{"compound": "Ba₃ZrTi₂O₉", "space_group": "Cmmm, No. 65", "system": "+0.8% uniaxial strain along [100]", "method": "rigid-ion Morse (force field)", "strain energy Es [meV per atom]": 0.684, "stress along the uniaxial loading direction (positive for tension) [GPa]": 2.028}
{"compound": "2H-WSe₂", "method": "DFT-LDA", "min. optical phonon freq. at Γ (imag. as negative) [cm⁻¹]": 26.50}
{"compound": "LiPd2Sn", "space_group": "Fm-3m", "method": "DFT (PBEsol)", "electronic density of states near the Fermi level (within about 0.2 eV) [states/eV per atom]": 0.398, "Fermi velocity averaged over the Fermi surface [10⁵ m/s]": 8.648}
{"compound": "hexagonal ZrP", "space_group": "P63/mmc", "method": "DFT (PBEsol)", "formation energy per atom [eV per atom]": -1.50}
{"compound": "lime (CaO)", "method": "DFT (PBEsol)", "cell volume per atom [A^3/atom]": 13.6, "experiment": "volume 13.94 Å³/atom (298 K, diffraction)"}
{"compound": "RbLaTiO₄", "space_group": "I4mm, No. 107", "system": "-1.6% biaxial strain in the (100) plane", "method": "DFT (PBEsol)", "strain energy Es [meV per atom]": 3.956, "average in-plane stress (tensile positive) [GPa]": -2.305}
{"compound": "MgZn₅S₃Se₃", "space_group": "P3m1, No. 156", "method": "HSE06@PBE", "computed Eg [eV]": 2.64}
{"compound": "GaAlAsSb", "space_group": "R3m", "method": "DFT (PBE)", "cell volume per atom [A^3/atom]": 26.7}